Simulation summary

formula  symmetry  system  method  remark  result  experimental value
ordered W₀.₅Mo₀.₅S₂  -  two-dimensional (2D) nanosheet, both in-plane lattice constants changed by -1%  DFT-PBE  -  mean distance to the nearest neighbour 2.408 Å; height between the outermost atoms 3.157 Å; shortest distance from S to its first shell of neighbours 2.405 Å; longest distance from S to its first shell of neighbours 2.414 Å  -
2H-aluminum nitride  -  under biaxial strain of -1.5% in the (112̄0) plane  PBE+D3(BJ)  -  volume 10 Å³/atom  unstrained AlN (P63mc): volume = 10.43 Å³/atom (diffraction)
TiMnSi₂  P2₁  -  PET-OMat-S (machine-learned potential)  -  shear modulus (Hill average) 71.85 GPa; Young's modulus (Hill average) 183.7 GPa; Poisson's ratio (Hill average) 0.278; longitudinal speed of sound in a polycrystal 6.884 km/s; transverse speed of sound in a polycrystal 3.815 km/s; elastic Debye temperature 533.1 K  -
Zr₂Au  I4/mmm  -  DFT-PBEsol  -  lattice constant a 3.265 Å; lattice constant c 11.53 Å; density 10.25 g/cm³; mean distance to the nearest neighbour 2.954 Å  a = 3.28, c = 11.6 Å (C11b)
φ-AgIn₂  -  under biaxial strain of +2.4% in the (100) plane  DFT-PBE  -  density of states within about 0.2 eV of the Fermi level 0.412 states/eV per atom; mean in-plane stress, positive in tension 1.475 GPa  -
RuCoAl2  P4/mmm  at 3 GPa  PW91  -  density of states within about 0.2 eV of the Fermi level 0.514 states/eV per atom; mean Fermi velocity 4.195 10⁵ m/s  -
double perovskite LiLa₂RuO₆  -  uniaxial [010] strain of +1.5%  DFT-r2SCAN  not the ground state  largest spin moment on one atom 1.580 μB  unstrained LiLa2RuO6 (P21/c): ordered moment = 2.2 μB (for Ru, give or take 0.2, by neutron diffraction)
tin diselenide  -  two-dimensional (2D) nanosheet  DFT-PBE  -  lowest optical phonon at the zone centre (negative if imaginary) 104.1 cm⁻¹  -
MgAg₂  C2/c  -  optB88-vdW  -  density of states within about 0.2 eV of the Fermi level 0.265 states/eV per atom; energy relative to the C2/m structure -45.55 meV/atom  -
CoCu  P4/mmm  -  MEAM (force field)  -  energy relative to the R-3m order 58.49 meV/atom  -
SnGeC2  Cm  -  DFT-PBEsol  -  hole mass (harmonic mean over directions) 0.376 m_e  -
rubidium iron molybdate  P3̄m1  -  PBE+U  -  lattice constant a 5.761 Å; lattice constant c 7.765 Å  a = 5.69, c = 7.48 Å
BaAl₂ZrO₆  P4/mmm  -  DFT-r2SCAN  -  volume 10 Å³/atom  -
ordered Ge₀.₅Si₀.₅O₂  Cmmm  under biaxial strain of -0.75% in the (001) plane  GW (G0W0 from PBE)  -  calculated smallest direct gap 5.058 eV  -
calcium telluride  P6₃/mmc  -  DFT-PBE  -  volume 40 Å³/atom  CaTe (Fm-3m): volume = 31.93 Å³/atom (diffraction)
ordered Mg₀.₅Zn₀.₂₅Hg₀.₂₅S₀.₂₅Te₀.₇₅  Pmm2  under biaxial strain of -1% in the (001) plane  DFT-r2SCAN  -  volume 30 Å³/atom  -
ordered Sn₀.₆₂₅Ge₀.₃₇₅O  P4mm  P4mm ordered phase, 50% dissimilar pairs  SevenNet-l3i5 (machine-learned potential)  doubtful: it includes the strain energy of another functional's geometry  energy of formation -1.2 eV/atom  -
Fe₂CoPd₃Ni₂  Amm2  -  DFT-PBEsol  -  volume 12 Å³/atom  -
Nb₂ZrN₃  I4/mmm  -  DFT-PBEsol  -  density of states within about 0.2 eV of the Fermi level 0.417 states/eV per atom  -
Ba2Mn2As2O  P63/mmc  -  DFT-PBE  not the ground state; doubtful: it includes the strain energy of another functional's geometry  energy of formation -1.0 eV/atom  -
Pb2TiRuO6  P4/mmm  -  DFT (LDA)  -  lowest optical phonon at the zone centre (negative if imaginary) -51.71 cm⁻¹  -
KFeSSe  Cc  -  DFT-r2SCAN  not the ground state  density of states within about 0.2 eV of the Fermi level 0.319 states/eV per atom; spin polarisation near the Fermi level 99.97 %; largest spin moment on one atom 2.681 μB  -
Mg2SSe  P-4m2  -1.6% uniaxial strain along [001]  DFT-PBEsol  -  lattice constant a 4.126 Å; lattice constant c 5.690 Å; density 2.737 g/cm³; mean distance to the nearest neighbour 2.484 Å; shortest distance from Se to its first shell of neighbours 2.551 Å; longest distance from Se to its first shell of neighbours 2.551 Å  -
Ga₃AlAs₃Bi  Pm  -  GFN1-xTB (tight binding)  -  lowest optical phonon at the zone centre (negative if imaginary) -26.93 cm⁻¹  -